First-principles data

crystal; symmetry; system; lab value; functional; remark; cell volume per atom [Å3/atom]
α-NiMoO₄; -; biaxial ε_∥ = +0.8%, (001) plane; -; PBEsol; -; 12.0
IrAl₂; #225; -1% [111] uniaxial strain; -; SCAN; -; 16.3
ZrTi₄Se₁₀; #164; pressurized to 3 GPa; -; HSE06+D3(BJ); -; 19.7
MgAg2ZrSe4; I-4; +1.2% biaxial strain in the (001) plane; -; r2SCAN; -; 27.6
NpIr₂Si₂; #129; +1.5% [001] uniaxial strain; -; HSE06; not the ground state; 16.8
RbCaSbBr6; P312; -; -; r2SCAN; -; 39.4
C₁₀H₄F₂O₂Te; #62; -; -; rVV10; -; 12.0
FeIr2Al4; I4/mmm; -; -; PBEsol; -; 14.3
IrAsF₆; #148; -; -; SevenNet-0 (machine-learned potential); -; 14.3
Ag₂GeSSe₂; #36; biaxial ε_∥ = -1.2%, (001) plane; -; HSE06; -; 24.4
TaAuCu; #129; -; -; r2SCAN; -; 15.9
Y₅P₄Sb; #166; biaxial ε_∥ = -4.5%, (101̄0) plane; -; PET-OMAD-S (machine-learned potential); -; 21.9
Sc₄Te₃Se; #65; -2.4% [100] uniaxial strain; -; PBEsol; -; 23.0
MgGeP2; I-42d; at 1.5 GPa; -; MS2; -; 21.6
FePd₃Cu; #63; -; -; r2SCAN; -; 13.8
Co₂Ni₇; #162; -; -; PET-OMat-S (machine-learned potential); -; 10.8
SbPTe; #129; -; -; rVV10; -; 26.9
Ag₃Sb₂; #72; -; -; MACE-MPA-0 (machine-learned potential); -; 23.7
La₂Zr₂O₇ pyrochlore; -; biaxial ε_∥ = -1.2%, (111) plane; unstrained La2Zr2O7 (Fd-3m): volume 14.26 Å³/atom (diffraction); r2SCAN; -; 14.2
FePt₃Zn₂; #123; -; -; PBEsol; -; 13.9
Mg₃MoN₃; #63; biaxial ε_∥ = +0.8%, (001) plane; -; PET-OMAD-S (machine-learned potential); doubtful: it relaxed to a cell whose proportions differ from the given one's by over 8%; 12.3
Mg2Al; C2/c; -; -; PET-OMAD-S (machine-learned potential); -; 20.0
V₂Cr₃Ru; #166; -; -; MACE-MPA-0 (machine-learned potential); -; 12.9
MgLaNi₄; #216; biaxial ε_∥ = -1.5%, (001) plane; -; PBEsol; -; 14.3